Calculated properties

Hf<sub>2</sub>Au (space group No. 139) by LDA → lowest zone-centre optic mode frequency (negative when imaginary) 86.89 cm^-1
InAlB<sub>2</sub>Sb<sub>4</sub> (space group No. 8), -2% biaxial strain parallel to (001) by PBEsol → largest Sb–ligand distance in the first coordination shell 2.681 Å, lattice strain perpendicular to the (001) planes 1.788 %
tetragonal BaTiO<sub>3</sub>, -1% biaxial strain parallel to (001) by PBE (remark: doubtful) → lowest zone-centre optic mode frequency (negative when imaginary) 46.67 cm^-1
PbSiBi<sub>2</sub> (space group No. 160) by PET-MAD-S 1.6 (machine-learned potential) (remark: without LO-TO splitting) → ω<sub>max</sub>(Γ) 246 cm^-1
Ca2Ni2Ge (space group Fdd2) by PBE → calculated lowest unoccupied minus highest occupied band energy on the Brillouin-zone sampling grid (can exceed the band gap, 0 if smaller than 0.1 eV) 0.00 eV
W3S5Se (space group Cm) by r2SCAN+D3(BJ)-ATM → mean atomic volume 18.7 Å^3/atom
ordered AlP<sub>0.4</sub>As<sub>0.6</sub> (space group No. 119), -2% [100] uniaxial strain by PBEsol → mean atomic volume 21.7 Å^3/atom
ordered W<sub>0.75</sub>Mo<sub>0.25</sub>S<sub>2</sub> (space group No. 187), +2.4% biaxial (0001) strain at constant perpendicular cell length by GFN1-xTB (tight binding) → calculated bandgap 0.35 eV; vs expt.: W0.75Mo0.25S2 (alloy, P63/mmc): band gap = 2.27 eV (1 layer, 300 K, scanning tunnelling spectroscopy)
zincblende ZnO by rigid-ion Morse (force field) → B<sub>0</sub> 152 GPa; vs expt.: ZnO (P63mc): bulk modulus = 139.9 GPa (ultrasonics)
CaCdF<sub>4</sub> (space group No. 123), +0.8% biaxial strain parallel to (100) by revPBE → harmonic average of the effective mass of holes over crystal directions 2.054 m_e
CoIn<sub>3</sub> (space group No. 194) by PBEsol (remark: doubtful) → electronic density of states near the Fermi level (within about 0.2 eV) 0.759 states/eV per atom
AgMnMo<sub>2</sub>O<sub>8</sub> (space group No. 13) by r2SCAN → max. atomic spin moment m<sub>s</sub> 3.730 μB
cubic perovskite KMgF3 (space group Pm-3m) by r2SCAN → mean atomic volume 12.6 Å^3/atom; vs expt.: volume = 12.70 Å³/atom (diffraction)
Sr<sub>3</sub>Ni<sub>2</sub>O<sub>5</sub> (space group No. 71) by PBE+U → calculated bandgap 0.00 eV
HfSSe (space group No. 156) by r2SCAN → calculated smallest direct gap 1.906 eV
LaBiS<sub>2</sub>Cl<sub>2</sub> (space group No. 160), external pressure of 6 GPa by LAK → calculated smallest direct gap 2.911 eV